tetragonal CoNiAl2 [P4/mmm] was studied in GGA-PBE, where its formation energy per atom equals -0.63 eV per atom. cubic Pd3Li [Pm-3m] (lattice fixed to that of Pd3Sn) was studied in GGA-PBE, where its incompressibility equals 60 GPa. Within GGA-PBEsol, ScGa2AlS6 [R3] (remark: without LO-TO splitting) is found to have a top zone-centre optical mode of 367 cm-1. Within rev-vdW-DF2, rhombohedral GeMo2SnTe6 [R3] (-1% equibiaxial strain in (0001)) is found to have a D(E) averaged from about 0.2 eV below to about 0.2 eV above EF of 0.494 states/eV per atom, a spin polarization near EF of 73.83 %, a max. atomic spin moment ms of 1.858 Bohr magnetons, a strain energy of 1.403 meV/atom and an average in-plane normal stress (+ tensile, − compressive) of -0.663 GPa. Experimentally, Co (Fm-3m) has a volume of 11.17 Å³/atom (diffraction). Co [Im-3m] was studied in GGA-PBEsol, where its mean atomic volume equals 10.6 A^3/atom. Within LDA, an atomically thin sheet of W2S3Se (remark: doubtful) is found to have an electron affinity χ of 3.76 eV. tetragonal Al4P3As [P-4m2] ((001) biaxial strain, ε∥ = +2.25%, ε⊥ = 0) was studied in mBJ, where its hole effective mass (harmonic mean over directions) equals 0.462 m₀. Within GGA-PBEsol, Sr2ScNbO6 [P4/mmm] is found to have a calculated band-gap energy of 0.78 eV. Within r²SCAN, monoclinic HfGeTi2O8 [P2] ((001) biaxial strain, ε∥ = +2.4%, ε⊥ = 0) (remark: doubtful) is found to have a strain energy of 18.78 meV/atom. monoclinic ZrTi3Si4 [Pm] (-1% equibiaxial strain in (001)) was studied in PET-OMat-S (machine-learned potential), where its strain energy equals 2.589 meV/atom and its average in-plane normal stress (+ tensile, − compressive) equals -2.663 GPa. orthorhombic CaPbNb2O6 [Amm2] (-4.5% strain along the [100] axis, no transverse cell relaxation) was studied in GGA-PBEsol, where its D(E) averaged from about 0.2 eV below to about 0.2 eV above EF equals 0.314 states/eV per atom, its strain energy equals 36.71 meV/atom and its axial stress under uniaxial loading (tensile positive) equals -22.20 GPa. Within GGA-PBEsol, cubic Cu3N (-3.6% strain along the [001] axis, no transverse cell relaxation) is found to have a mean NN distance of 1.859 Å, a d_min(N–first shell) of 1.825 Å and a longest center-to-vertex distance in the N coordination polyhedron of 1.893 Å. Measurements on unstrained ZrO2 (tetragonal, P42/nmc) find a highest zone-centre phonon of 648 cm⁻¹ (powder, Raman spectroscopy). tetragonal ZrO2 (ε_[110] = +1.2%, uniaxial) was studied in GGA-PBEsol (remark: without LO-TO splitting), where its top zone-centre optical mode equals 638 cm-1. MgCd3S2Se2 [P3m1] was studied in PET-OMAD-S (machine-learned potential), where its incompressibility equals 54 GPa. orthorhombic GaAl2AsSb2 [Imm2] (at 4.5 gigapascals) was studied in GGA-PBEsol, where its longest center-to-vertex distance in the Sb coordination polyhedron equals 2.613 Å and its ΔV/V0 equals -6.483 %. hexagonal VMo2CrN4 [P-6m2] (applied [11-20]–[0001] shear of +1.8%) was studied in LDA, where its D(E) averaged from about 0.2 eV below to about 0.2 eV above EF equals 0.449 states/eV per atom, its strain energy equals 2.522 meV/atom and its σ_shear equals 5.108 GPa. trigonal WMoTe4 [P-3m1] (+1.6% equibiaxial strain in (0001)) was studied in rev-vdW-DF2 (remark: doubtful), where its electron band mass equals 0.79 m₀. Within HSE, trigonal RbAgI2 [P-3m1] (at 3 gigapascals) is found to have a calculated direct band gap of 3.717 eV. Within GGA-PBEsol, rhombohedral Ru4Ge3Sn [R3] ((0001) biaxial strain, ε∥ = +2.4%, ε⊥ = 0) is found to have a calculated band-gap energy of 0.00 eV. Within LDA, RuNi [R-3m] (+1.6% biaxial strain in the (0001) plane, other dimensions held) (remark: doubtful) is found to have an average in-plane normal stress (+ tensile, − compressive) of 11.08 GPa. GeSi3O8 [Immm] (-1.5% uniaxial strain along [010]) was studied in GGA-PBEsol, where its mean atomic volume equals 8.1 A^3/atom. Within GGA-PBEsol, a sheet of Sc2Te3 (+2% uniaxial strain along a shortest lattice vector) is found to have an electron affinity χ of 4.82 eV. monoclinic Si4CSn3 [Pm] (ε_[010] = +1%, uniaxial) was studied in LDA, where its D(E) averaged from about 0.2 eV below to about 0.2 eV above EF equals 0.162 states/eV per atom, its strain energy equals 0.538 meV/atom and its axial stress under uniaxial loading (tensile positive) equals 0.885 GPa. trigonal InScN2 [P3m1] was studied in PET-MAD-S 1.6 (machine-learned potential), where its polycrystalline shear modulus in the Voigt-Reuss-Hill approximation equals 47.41 GPa, its polycrystalline Young's modulus (Hill) equals 127.1 GPa, its single-crystal elastic constant C11 equals 220.9 GPa, its single-crystal elastic constant C12 equals 115.8 GPa, its single-crystal elastic constant C13 equals 105.9 GPa and its single-crystal elastic constant C33 equals 139.6 GPa.